Crystal	Symmetry	Case	Method	Remark	Result	expt.
bct In	-	(001) slab, d<sub>slab</sub> = 6.7 Å	vdW-DF-cx	doubtful	DOS near E<sub>F</sub> (about ±0.2 eV) 0.429 states/eV per atom	-
orthorhombic Ti<sub>2</sub>GaAl	Pmmm, No. 47	-	PBE	-	K<sub>0</sub> 117 GPa	-
monoclinic Ga<sub>2</sub>Te<sub>3</sub>	Cc, No. 9	-	HSE06@PBE	-	calculated minimum direct band gap 1.352 eV	-
shandite Co<sub>3</sub>Sn<sub>2</sub>S<sub>2</sub>	-	-	PBE+U	doubtful: the moment doesn't fit the electron count, so bands are partly filled on this k-mesh	maximum spin magnetic moment on a single atom 1.547 μB	ordered moment 0.3 μB (rhombohedral shandite, for Co, earlier transport measurements as cited)
WMoGeSi3	P4mm	(110) surface, 9.1 Å film	PBEsol	-	surface formation energy 2.31 J/m2	-
L12 PdAu3	Pm-3m	(111) surface, 9.5 Å film	PBEsol	doubtful: it includes the strain energy of another functional's geometry	surface formation energy 1.18 J/m2	-
orthorhombic WMoSe<sub>4</sub>	Pmmn, No. 59	2D slab, 2-layer	GLLB-SC	-	calculated minimum direct band gap 1.851 eV	bulk WMoSe4 (alloy, P63/mmc): smallest direct gap 1.6 eV (80 K, reflectance)
chalcopyrite MgSiN<sub>2</sub>	-	(110) slab, d<sub>slab</sub> = 6.5 Å	HSE06@PBE	-	calculated band gap 3.65 eV	bulk MgSiN2 (wurtzite-type superstructure, orthorhombic, Pna21): band gap 5.6 eV (powder, X-ray absorption and emission spectroscopy)